## CoC4N2H4Cl2 (space group Cmmm)
rVV10 results
cell parameter a: 6.687 angstrom
lattice constant b: 12.06 angstrom
c: 3.561 angstrom
density: 2.429 g/cm^3
mean nearest-neighbor separation: 1.398 angstrom
experiment: a = 7.104, b = 12.001, c = 3.538 Å (180 K, diffraction, on the paper's own axes)

## NiIrZr$_{2}$Ge$_{4}$ (space group #6), +1.5% uniaxial strain along [001]
r2SCAN results
density of states within about 0.2 eV of the Fermi energy: 0.321 states/eV per atom
strain-induced change in total energy: 1.574 meV per atom
uniaxial stress σ (positive in tension): 1.929 GPa

## beta-uranium disilicide (space group #191), +1% biaxial strain in the (10-10) plane
PBEsol+SOC results
computed E$_{gap}$: 0.00 eV

## Rh$_{3}$Pu (space group #221), +1.2% biaxial strain in the (111) plane
PBEsol results
min. optical phonon freq. at Γ (imag. as negative): 84.64 1/cm

## Ag3AsO4 (space group P-43n)
SevenNet-0 (machine-learned potential) results
E$_{f}$: -0.66 eV/atom
experiment: formation enthalpy -634.6 kJ/mol

## CuCa$_{2}$LiO$_{4}$ (space group #123)
PBEsol results
density: 3.936 g/cm^3
mean nearest-neighbor separation: 2.009 angstrom
cell parameter a: 5.364 angstrom
c: 3.147 angstrom
⟨d$_{NN}$⟩ (Ca site, 8-fold coordination): 2.465 angstrom

## SnZnRb$_{2}$Te$_{4}$ (space group #121), -1.5% uniaxial strain along [001]
r2SCAN results
directional harmonic mean hole mass ⟨1/m$_{h}$*⟩⁻¹: 0.701 m_0
strain-induced change in total energy: 1.295 meV per atom
uniaxial stress σ (positive in tension): -0.746 GPa

## Mo3Si2 (space group P4/mbm)
PET-OMat-S (machine-learned potential) results
second-order elastic constant C$_{44}$: 122.8 GPa
Poisson's ratio from the Hill-averaged bulk and shear moduli: 0.355
isotropic aggregate V$_{P}$: 6.233 km s⁻¹
S-wave velocity of the polycrystalline material: 2.955 km s⁻¹
θ$_{D}$ from the mean sound velocity: 406.4 K

## Sc$_{4}$GeSe$_{3}$ (space group #13)
OFR2 results
remark: doubtful: it includes the strain energy of another functional's geometry
ΔE relative to the I4/mmm configuration: 3.429 meV per atom

## SnZn$_{3}$Ru$_{4}$ (space group #139)
r2SCAN results
E$_{f}$: 0.06 eV/atom

## Zn2Al3 (space group P-3m1)
HSE06 results
E$_{f}$: 0.18 eV/atom

## Cd$_{6}$S$_{2}$SeTe$_{3}$ (space group #8), -2% biaxial strain in the (001) plane
r2SCAN results
cell parameter a: 14.39 angstrom
lattice constant b: 4.353 angstrom
c: 12.75 angstrom
density: 5.504 g/cm^3
mean nearest-neighbor separation: 2.642 angstrom
minimum first-shell distance around Te: 2.781 angstrom

## delafossite AgScO2 (space group R-3m)
HSE06 results
E$_{f}$: -2.40 eV/atom

## CuCdCa$_{2}$O$_{4}$ (space group #65)
PBEsol results
remark: doubtful: two programs disagree under PBEsol
k (589 nm): 1.105

## Au4Ag4Si (space group I4/mmm)
PBEsol results
density of states within about 0.2 eV of the Fermi energy: 0.290 states/eV per atom

## CaCd$_{3}$O$_{4}$ (space group #65), -0.5% biaxial strain in the (001) plane
HSE06 results
V/N: 13.2 Å³ per atom